Simulation summary

Task: estimate the GGA-PBE result for orthorhombic perovskite ScAlO3.
Answer: atomic volume 9.6 Å³/atom
When it is measured, the volume is 9.30 Å³/atom (293 K, diffraction).

Task: estimate the MACE-MPA-0 (machine-learned potential) result for In2BiTe3 [P-3m1].
Answer: atomic volume 33.7 Å³/atom

Q: What does r²SCAN give for LaNiSi2 [Cmcm]?
A: The atomic volume is 18.0 Å³/atom.

Q: What does GGA-PBEsol give for delafossite CuAlO2 [R-3m]?
A: The atomic volume is 9.9 Å³/atom.
Measurements on it find a volume of 10.04 Å³/atom (diffraction).

Task: estimate the SevenNet-l3i5 (machine-learned potential) result for Zn4Se3S [P-43m].
Answer: atomic volume 22.8 Å³/atom

Task: estimate the GGA-PBEsol result for Ca2TeSe [P4/mmm].
Answer: atomic volume 28.4 Å³/atom

Task: estimate the PET-OMAD-S (machine-learned potential) result for TiMoN2 [P-6m2].
Answer: atomic volume 9.6 Å³/atom

Q: What does GGA-PBE give for Sn2SiGe3 [P3m1]?
A: The atomic volume is 27.2 Å³/atom.

Q: What does SevenNet-0 (machine-learned potential) give for ScAgCdAl [F-43m]?
A: The atomic volume is 19.3 Å³/atom.

Q: What does GGA-PBE give for HfN [P63/mmc]?
A: The atomic volume is 11.7 Å³/atom.
Experiment gives HfN (Fm-3m) a volume of 11.53 Å³/atom (diffraction).

Task: estimate the PET-OMat-S (machine-learned potential) result for LiZn [Pm-3m].
Answer: atomic volume 14.7 Å³/atom
As measured, LiZn (Fd-3m) has a volume of 15.14 Å³/atom (diffraction).

Q: What does GGA-PBEsol give for Zr3Cu2Pd2Si2 [Amm2]?
A: The atomic volume is 15.8 Å³/atom.